DFT results

rhombohedral BiPd3Ca2 (R-3m), Sr at the Ca position (Sr(Ca)), 25% Sr by r2SCAN => lattice constant a 5.730 Å, lattice constant c 13.66 Å, mean distance from the doped site to its 16 nearest neighbours 3.393 Å, change in volume per atom 2.179 %
monoclinic Sn2MnO2Cl2 (C2/m) by r2SCAN+rVV10 (remark: not the ground state) => lattice constant a 12.05 Å, lattice constant b 3.579 Å, lattice constant c 7.889 Å, density 4.698 g/cm³, mean distance to the nearest neighbour 2.250 Å, β of the conventional cell 124.8 °
trigonal PdTiTe4 (P-3m1) by r2SCAN+rVV10 => lattice constant a 3.933 Å, lattice constant c 11.88 Å
Ti2TaMoAl8 (Pmm2), Zn substituting for Al (site 3 of 8), 1 in 16 by PBEsol => lattice constant a 3.864 Å, lattice constant b 3.979 Å, lattice constant c 12.00 Å, mean distance from the doped site to its 12 nearest neighbours 2.803 Å, change in volume per atom -0.369 %
tetragonal Hg19Cs5 (I4/m), Au at the Hg position (Au(Hg)) (4-fold site), 1 in 19 by r2SCAN => lattice constant a 11.97 Å, lattice constant c 11.06 Å, mean distance from the doped site to its 4 nearest neighbours 2.908 Å, change in volume per atom -1.352 %
monoclinic SrCF (C2/m) by r2SCAN => lattice constant a 7.198 Å, lattice constant b 4.096 Å, lattice constant c 7.233 Å
HHgOF (P212121), Sb substituting for Hg, 1 in 8 by r2SCAN+D3(BJ) => lattice constant a 4.895 Å, lattice constant b 5.946 Å, lattice constant c 7.052 Å, mean distance from the doped site to its 2 nearest neighbours 2.048 Å, change in volume per atom 2.064 %
monoclinic Al2Ga3BAs6 (C2), Si at the B position (Si(B)), 16.7% Si by r2SCAN => lattice constant a 5.561 Å, lattice constant b 16.65 Å, lattice constant c 5.549 Å, mean distance from the doped site to its 4 nearest neighbours 2.384 Å, change in volume per atom 1.489 %
Na2NiH4 (I4/mmm), Zn substituting for Ni, 1 in 9 by r2SCAN => lattice constant a 3.465 Å, lattice constant c 11.38 Å, mean distance from the doped site to its 6 nearest neighbours 1.847 Å, change in volume per atom 1.712 %
B8 AlAs, N at the As position (N(As)), 1 in 24 by PBEsol => lattice constant a 3.709 Å, lattice constant c 5.933 Å, mean distance from the doped site to its 6 nearest neighbours 2.311 Å, change in volume per atom -1.459 %
Ti2CoCu (Fm-3m) by r2SCAN => lattice constant a 6.002 Å
tetragonal Ga4PtRh3Sr2 (P-4m2) by r2SCAN => lattice constant a 4.304 Å, lattice constant c 10.29 Å
tetragonal BiMg2O4 (I4_1/amd) by r2SCAN => lattice constant a 6.247 Å, lattice constant c 8.834 Å
orthorhombic Al3Ga5Sb8 (Amm2) by r2SCAN => lattice constant a 4.354 Å, lattice constant b 17.39 Å, lattice constant c 12.29 Å
GaAl4P2As3 (Imm2) by HSE06 => lattice constant a 3.951 Å, lattice constant b 3.951 Å, lattice constant c 27.97 Å, density 3.532 g/cm³, mean distance to the nearest neighbour 2.409 Å, mean distance from As to its 4 nearest neighbours 2.443 Å
triclinic Al2CaBa2P4 (P-1) by r2SCAN => lattice constant a 4.028 Å, lattice constant b 7.620 Å, lattice constant c 8.082 Å
cubic Ru2MnAs (Fm-3m) by PBEsol => lattice constant a 5.958 Å, density 10.43 g/cm³, mean distance to the nearest neighbour 2.580 Å, shortest distance between two atoms 2.580 Å
cubic SnTi3 (Pm-3m), Pt at the Sn position (Pt(Sn)), 11.1% Pt by r2SCAN => lattice constant a 4.134 Å, mean distance from the doped site to its 12 nearest neighbours 2.875 Å, change in volume per atom -1.458 %
hexagonal SnZnY (P6_3/mmc), In at the Sn position (In(Sn)), 1 in 12 by r2SCAN => lattice constant a 4.462 Å, lattice constant c 16.09 Å, mean distance from the doped site to its 3 nearest neighbours 2.655 Å, change in volume per atom -0.160 %
Ta2W2VC5 (I4/mmm) by r2SCAN => lattice constant a 3.097 Å, lattice constant c 21.79 Å, density 13.36 g/cm³, mean distance to the nearest neighbour 2.123 Å, shortest distance between two atoms 2.056 Å
tetragonal AuPd2Cr (P4/mmm), Pt at the Au position (Pt(Au)), 1 in 8 by r2SCAN => lattice constant a 3.979 Å, lattice constant c 3.877 Å, mean distance from the doped site to its 12 nearest neighbours 2.763 Å, change in volume per atom -0.588 %
rhombohedral Sb2Se2Te (R3m) by r2SCAN+rVV10 => lattice constant a 4.116 Å, lattice constant c 29.59 Å; vs expt.: a = 4.112, c = 29.495 Å (diffraction)
fergusonite NbGdO4 by PBEsol => lattice constant a 7.053 Å, lattice constant b 11.03 Å, lattice constant c 5.083 Å; vs expt.: b = 11.09 Å (diffraction, on the paper's own axes)
Co2ZrSi2 (I4/mmm), Sr substituting for Zr, 1 in 5 by r2SCAN => lattice constant a 3.771 Å, lattice constant c 9.634 Å, mean distance from the doped site to its 16 nearest neighbours 3.014 Å, change in volume per atom 3.137 %